Simulation summary

Within DFT-r2SCAN, Pt3Rh (P6_3/mmc) is found to have a calculated energy gap of 0.00 eV.
Within DFT-PBEsol, ZrAuF6 (P-1) is found to have a calculated energy gap of 0.00 eV.
Within DFT-HSE06, WMo2STe4Se (Cm) is found to have a calculated energy gap of 1.34 eV.
Within DFT-HSE06, Nb2PbC (P6_3/mmc) (in the unit cell of Nb2GaC) is found to have a calculated energy gap of 0.00 eV.
Within r2SCAN+SOC, GeBi2Te4 (R-3m) (-3.6% uniaxial strain along [1-100], other dimensions held) (remark: doubtful: the gap is so narrow that the bands may be crossed or inverted) is found to have a calculated energy gap of 0.04 eV. In experiments on unstrained GeBi2Te4 (R-3m), the band gap is 0.2 eV.
BaAu2P4 (Fddd) was studied in HSEsol, where its calculated energy gap equals 0.59 eV.
Within DFT-HSE06, zinc-blende CdSe (F-43m) (+2.4% equibiaxial strain in (110), other strain components zero) is found to have a calculated energy gap of 1.32 eV. Experiment gives unstrained CdSe (zincblende, F-43m) a band gap of 1.7 eV (300 K).
Within DFT-r2SCAN, Ga2AlP2N (I-4m2) is found to have a calculated energy gap of 1.06 eV.
enargite-type Cu3PS4 was studied in r2SCAN+D3(BJ), where its calculated energy gap equals 1.42 eV.
Within DFT (LDA), LiTiPdGa (F-43m) is found to have a calculated energy gap of 0.86 eV.
Within DFT-HSE06, NaAg3HfS4 (P-43m) (sheared by +2.25% between the [001] and [110] axes) is found to have a calculated energy gap of 2.39 eV.
KBa2InBr6 (R3) was studied in DFT-HSE06, where its calculated energy gap equals 4.53 eV.
LaLuCu2O2Se2 (P4mm) (biaxially strained by +2% in the (100) plane) was studied in DFT-HSE06, where its calculated energy gap equals 1.92 eV.
Within DFT-HSE06, Ag2ZnGeTe4 (I-4) (sheared by +3.6% between the [100] and [001] axes) is found to have a calculated energy gap of 0.82 eV.
Within HISS, Cd3Al3Sb3S2O (Cm) is found to have a calculated energy gap of 0.27 eV.
LiAl2 (Fm-3m) was studied in LAK, where its calculated energy gap equals 0.00 eV.
Within DFT (LDA), RbC2O2 (C2/m) (remark: doubtful: it relaxed to a cell whose proportions differ from the given one's by over 8%) is found to have a calculated energy gap of 2.57 eV.
Within DFT-HSE06, TiNbCN (I-4m2) is found to have a calculated energy gap of 0.00 eV.
Within HSE12, Sr2AgCuO4 (C2/m) is found to have a calculated energy gap of 1.71 eV.
Within DFT (LDA), TlBr2I (C2/m) is found to have a calculated energy gap of 1.37 eV.
Within DFT (LDA), trigonal BaSi2 (sheared by +5.4% between the [0001] and [1-100] axes) is found to have a calculated energy gap of 0.00 eV. In the lab, unstrained BaSi2 (orthorhombic) shows a band gap of 1.3 eV (polycrystal, resistivity vs temperature).
ordered In0.25Al0.75N (R3m) was studied in DFT-PBEsol, where its calculated energy gap equals 1.28 eV.
TaAlW2 (Fm-3m) was studied in LAK, where its calculated energy gap equals 0.00 eV.
Within mBEEF, ZnCN2 (R-3m) (biaxially strained by -0.8% in the (11-20) plane) is found to have a calculated energy gap of 2.70 eV. In experiments on unstrained ZnCN2 (I-42d), the band gap is 4.32 eV (indirect gap).